DFT results

Task: estimate the r²SCAN result for Ag3O4 (space group P21/c).
Answer: bulk modulus K 80 GPa

Q: What does r²SCAN give for Ti6ZnGa (space group Pmm2)?
A: The density is 5.31 g/cm³, the energy above the lowest-energy combination of other phases is 109 meV per atom, the atomisation energy per atom is 4.18 eV/atom and the density of states at the Fermi energy is 0.78 per eV per atom.

Task: estimate the HSE result for the calcium tantalum oxide Ca$_3$TaO$_6$ (space group #148).
Answer: density 4.57 g/cm³ and energy above the lowest-energy combination of other phases 137 meV per atom

Q: What does RPBE give for a (11-21)-oriented intermetallic HoCuIn surface (space group #189)?
A: The ΔE_COOH* (RPBE) is -1.57 eV, the ΔE_HCOO* (RPBE) is -2.83 eV and the DFT-RPBE adsorption energy of COOH relative to that of HCOO is 1.262 eV.

Q: What does r²SCAN give for intermetallic ScMg$_3$Au$_2$ (space group #26)?
A: The bulk modulus K is 72 GPa.

Q: What does derived from HSE06, and from the study of self-trapping (r2SCAN, with the carrier's self-interaction removed), with any spin-orbit correction give for MgGeTeO$_6$ (space group #163)?
A: The computed E$_g$ (incl. any SOC shift) − small electron polaron level depth is 3.22 eV.

In the lab, LiCoPO4 (Pnma) shows a Young's modulus of 137 GPa (polycrystal, 98% dense, nanoindentation).
Q: What does r2SCAN+U give for LiCoPO$_4$ (space group #62)?
A: The shear modulus of elasticity is 55 GPa and the Young modulus is 140 GPa.

Q: What does r²SCAN give for the (201) surface of thorium iron boride Th$_2$FeB$_{10}$ (space group #55)?
A: The energy of oxygen adsorption with the regularized-restored SCAN (r²SCAN) functional is -1.747 eV.

Task: estimate the HSE result for Al$_2$SiS (space group #122).
Answer: computed band gap E$_g$ 1.74 eV

Q: What does r²SCAN give for intermetallic Ti$_4$Nb$_3$Al$_9$ (space group #123)?
A: The net magnetic moment μ is 0.00 μB per atom.

Task: estimate the r²SCAN result for intermetallic La$_4$Pt$_2$Bi (space group #122).
Answer: mean specific surface energy of the Wulff polyhedron 0.76 J m-2, area fraction of the dominant facet family in the Wulff shape 39 %, equilibrium morphology flatness 1, elongation of the equilibrium morphology 1.07, degree of sphericity of the equilibrium crystal habit 0.96 and E$_f$ of a 5 nm nanoparticle -0.869 eV/atom

Q: What does r²SCAN give for the calcium tantalum oxide Ca$_4$Ta$_2$O$_9$ (space group #165)?
A: The r2SCAN electronic dielectric constant is 3.63.

Task: estimate the r²SCAN result for the (210) surface of Pt2Al (space group Pnma).
Answer: vacuum work function 5.06 eV

Task: estimate the HSE result for cubic InP (space group #216) (wavelength: 1550).
Answer: refractive index n at 1550 nm from the HSE06 band structure 2.94 and birefringence at 1550 nm from the HSE06 band structure 0.000

Task: estimate the r²SCAN result for the (151) surface of Cr2B3 (space group Cmcm).
Answer: γ$_{surf}$ 2.53 J m-2

Q: What does the study of a defect (r2SCAN, along one configuration coordinate) give for As replacing O ($\mathrm{As_{O}}$) in barium vanadium oxide Ba$_2$V$_2$O$_7$ (space group #2)?
A: The full width at half maximum of the defect emission at room temperature is 0.56 eV and the defect electron-phonon coupling strength (Huang-Rhys S) is 13.6.